Simulation summary

The (110) surface of RuFe2Ni (P4/mmm) (8.4 Å film) was studied in DFT (PBE), where its avg. NN distance r$_{NN}$ equals 2.461 Å, its height difference between the highest and lowest nuclei in the film equals 6.592 Å and its shortest interatomic distance d$_{min}$ equals 2.435 Å.

An atomically thin sheet of Ge$_4$H (outermost H replaced by Br) was studied in LAK, where its conduction band minimum below the vacuum level equals 4.91 eV.

Within DFT (PBE), orthorhombic Si$_3$Ge$_2$Sn(100) (Imm2, orthorhombic) (4.1 Å film with H-terminated surfaces) is found to have a calculated lowest direct band-gap energy E$_{dir}$ of 1.527 eV.

tetragonal Al$_3$AsSb$_2$ (I$\bar{4}$m2, tetragonal) was studied in DFT-LDA (remark: doubtful), where its unit-cell parameter a equals 4.205 Å and its lattice constant c equals 17.82 Å.

Within DFT (PBEsol), hexagonal palladium(II) selenide(10$\bar{1}$0) (P6$_3$/mmc, hexagonal) (13.3 Å thick film) is found to have a surface energy of 0.62 J/m^2.

monoclinic Ge$_2$BiSbTe$_5$ (Cm, monoclinic) was studied in MACE-MPA-0 (machine-learned potential) (remark: without LO-TO splitting), where its highest optical phonon frequency at Γ equals 156 cm-1.

Within DFT (PBE), a neutral B antisite on the As site in tetragonal boron arsenide (I$\bar{4}$m2, tetragonal) ((001)-oriented, in-plane biaxial strain of -0.8%, supercell size 32 atoms) (remark: doubtful) is found to have a net μ$_{spin}$ per cell of 0.332 μB and a max. atomic spin moment m$_s$ of 0.010 μB.

orthorhombic In$_2$GaAlP$_4$ (Pmm2, orthorhombic) was studied in DFT (PBE), where its unit-cell parameter a equals 4.042 Å, its unit cell dimension b equals 8.084 Å and its lattice constant c equals 5.749 Å.

trigonal InGaSbAs(11$\bar{2}$0) (P3m1, trigonal) (8.5 Å thick film) was studied in DFT-LDA, where its conduction band minimum below the vacuum level equals 4.10 eV.

Within DFT-LDA, C14 ZrMn$_2$ (P6$_3$/mmc, hexagonal) (remark: doubtful: it includes the strain energy of another functional's geometry) is found to have an E$_{form}$ of -0.23 eV per atom. Experimentally, ZrMn2 (P63/mmc) has a formation enthalpy of -74.1 kJ/mol (powder, high-temperature direct synthesis calorimetry).

tetragonal ThScAs$_2$ (P4/mmm, tetragonal) was studied in DFT (PBEsol), where its highest zone-center phonon frequency of the computed cell equals 227.2 cm-1 and its mixing enthalpy with respect to Fm$\bar{3}$m ThAs and Fm$\bar{3}$m ScAs equals 101.5 meV atom⁻¹.

monoclinic In$_3$Ga$_2$P$_3$As$_2$(010) (Cm, monoclinic) (4.1 Å thick film) was studied in PET-MAD-S 1.6 (machine-learned potential), where its surface energy equals 0.55 J/m^2.

A neutral Au antisite on the Sb site in cubic Y$_3$Au$_3$Sb$_4$ (I$\bar{4}$3d, cubic) (supercell size: 40 atoms, reference: pure elements) was studied in PET-OMat-S+D3(BJ) (machine-learned potential), where its E$_f$ equals 1.03 eV.

Within DFT (PBEsol), tetragonal molybdenum dioxide(100) (11.7 Å thick film) is found to have a magnetization M of 0.60 μ_B/atom.

An atomically thin sheet of orthorhombic germanium monosulfide (3L) was studied in rev-vdW-DF2, where its cleaving energy equals 0.49 J/m^2.

A neutral As vacancy (6-fold site) in a sheet of arsenic triselenide (30-site supercell) was studied in DFT-LDA (remark: doubtful), where its WF equals 5.41 eV.